PBEsol predicts that AlLuO3 (R-3c) has a volume of 12.6 A^3/atom.

HSE06 predicts that monoclinic In₃TiSn₂O₆ (C2/m) has a volume of 14.9 A^3/atom.

MS-PBEl predicts that tetragonal NpIr₂Si₂ (P4/nmm) (under uniaxial strain of +0.75% in the [001] direction) (remark: not the ground state) has a volume of 16.5 A^3/atom.

HSE06 gives Si24H56BiI9N4 (P-1) a volume of 21.8 A^3/atom.

r2SCAN predicts that rocksaline MgMoN₂ (under uniaxial strain of +1% in the [11-20] direction) has a volume of 9.7 A^3/atom. In experiments on unstrained MgMoN2 (P63/mmc), the volume is 9.68 Å³/atom (298 K, diffraction).

PET-OMAD-S (machine-learned potential) predicts that trigonal Ta₂MoSi₂C₅ (P3m1) (ordered, space group P3m1, 21% unlike pairs) has a volume of 12.3 A^3/atom.

r²SCAN+D3(BJ)-ATM predicts that orthorhombic V₂Al (Cmcm) has a volume of 13.7 A^3/atom.

AM05 predicts that LuNiGa2 (Cmcm) has a volume of 15.9 A^3/atom.

PET-OMAD-S (machine-learned potential) predicts that rhombohedral Ga₄N₃P (R3m) (under 6 GPa pressure) has a volume of 12.7 A^3/atom.

PBEsol gives tetragonal YLa₂O₄Cl (P4/mmm) a volume of 17.7 A^3/atom.

PBEsol gives ZnS (P3m1) (-2.4% biaxial strain in the (11-20) plane) a volume of 18.7 A^3/atom. Measurements on unstrained ZnS (10-layer polytype, P63mc) find a volume of 19.76 Å³/atom (diffraction).

r²SCAN+D3(BJ) predicts that Hf3PtSe8 (P1) (-1% biaxial strain in the (001) plane) has a volume of 24.0 A^3/atom.

PET-OMAD-S (machine-learned potential) gives monoclinic BaBiPS₄ (C2/m) a volume of 24.9 A^3/atom.

GAM predicts that Cu2HgSnS4 (I-42m) has a volume of 23.0 A^3/atom.

GAM predicts that In5GaN2As4 (Cm) (-2% biaxial strain in the (010) plane) has a volume of 24.4 A^3/atom.

r²SCAN+rVV10 gives monoclinic Mo₄ZrSTe₉ (Cm) a volume of 26.0 A^3/atom.

vdW-DF-cx predicts that orthorhombic NaAu₃ZrSe₂S₂ (Cmm2) has a volume of 25.4 A^3/atom.

PBEsol gives rhombohedral Zn₂V₃MnO₈ (R-3m) (biaxially strained by -0.75% in the (0001) plane) a volume of 10.3 A^3/atom.

PBEsol gives SnGa4S7 (Pc) (-2% biaxial strain in the (001) plane) a volume of 22.4 A^3/atom. When unstrained SnGa4S7 (Pc) is measured, the volume is 22.91 Å³/atom (293 K, diffraction).

LAK gives tetragonal HfGeSi₂O₈ (I-4m2) a volume of 10.2 A^3/atom.

r²SCAN+rVV10 gives trigonal MoVTe₄ (P-3m1) (biaxially strained by -1% in the (0001) plane) a volume of 25.7 A^3/atom.

r2SCAN predicts that 3C-AlN (under 3 GPa pressure) has a volume of 10.3 A^3/atom. In the lab, AlN (P63mc) at ambient pressure shows a volume of 10.43 Å³/atom (diffraction).

r2SCAN predicts that rhombohedral GaAl₂B₂Sb₅ (R3m) (ordered, space group R3m, 20% unlike pairs) has a volume of 24.8 A^3/atom.

HSE06 predicts that hexagonal NpBr₃ (P6₃/m) has a volume of 30.5 A^3/atom. When it is measured, the volume is 29.73 Å³/atom (diffraction).

PBEsol predicts that IrRu5 (Cmmm) has a volume of 13.5 A^3/atom.

r2SCAN predicts that cubic Ba₂FeH₆ (Fm-3m) has a volume of 13.4 A^3/atom.

r2SCAN gives scheelite-type ZrSiO₄ a volume of 9.9 A^3/atom. When it is measured, the volume is 9.81 Å³/atom (diffraction).

PET-OMat-S (machine-learned potential) predicts that orthorhombic MnCo₂B₄ (Immm) has a volume of 7.6 A^3/atom.

rev-vdW-DF2 predicts that trigonal InGa₇Te₂Se₆ (P3m1) (biaxially strained by +1.6% in the (0001) plane) has a volume of 27.6 A^3/atom.

r2SCAN gives orthorhombic Zn₂CdTe₃ (Cmc2₁) a volume of 30.7 A^3/atom.

PBEsol predicts that tetragonal BaMo₂O₄ (I4₁/amd) has a volume of 13.6 A^3/atom.

GAM gives orthorhombic TaW₇ (Cmmm) a volume of 16.1 A^3/atom.